compound & symmetry & system & theory & volume [Å³ per atom] & experiment \\
\hline
PbSSe$_4$Zn$_4$ & R3m, #160 & - & HSE12s & 25 & - \\
orthorhombic tridymite (O$_2$Si) & C222$_1$, #20 & +2% (100) biaxial strain & non-SCC DFTB (tight binding) & 15 & unstrained O2Si (C2221): volume 15.08 Å³/atom (diffraction) \\
Ag$_2$PbS$_2$Se$_2$Sn & C2, #5 & - & TPSS & 26 & - \\
CdMg$_2$Se$_4$Zn & Pmm2, #25 & - & r²SCAN+D3(BJ)-ATM & 26 & - \\
GeRu$_4$Si$_3$Sr$_2$ & Amm2, #38 & pressure: 10 GPa & DFT-PBEsol & 17 & - \\
Al$_4$As$_3$In$_3$P$_4$ & R3m, #160 & pressure: 4 GPa & r²SCAN+D4 & 22 & - \\
AgCa$_2$Zn$_3$ & R$\bar{3}$m, #166 & - & DFT-r2SCAN & 20 & - \\
F$_6$NO$_2$Ru & Cmmm, #65 & pressure: 4.5 GPa & HSE06+D3(BJ) & 12 & - \\
Zn3CdAs8 & P-3m1 & - & MACE-MPA-0 (machine-learned potential) & 21 & - \\
Al$_5$As$_4$InSb$_2$ & P3m1, #156 & - & DFT-r2SCAN & 26 & - \\
Ge$_3$Pd$_8$Si & I4mm, #107 & - & PET-OMat-S (machine-learned potential) & 16 & - \\
B$_2$BaO$_6$Zr & R$\bar{3}$, #148 & - & PET-MAD-S 1.6 (machine-learned potential) & 13 & B2BaO6Zr (R3c): volume 13.07 Å³/atom (diffraction) \\
GeSeSnTe & Cm, #8 & - & vdW-DF-cx & 27 & - \\
AsB$_4$N$_2$P & P3m1, #156 & pressure: 3 GPa & DFT-r2SCAN & 9 & - \\
CuGe$_2$PdSr & I$\bar{4}$m2, #119 & pressure: 8 GPa & DFT-HSE06 & 18 & - \\
cubic ZrO2 & Fm-3m & - & mBEEF & 11 & volume 10.99 Å³/atom (diffraction) \\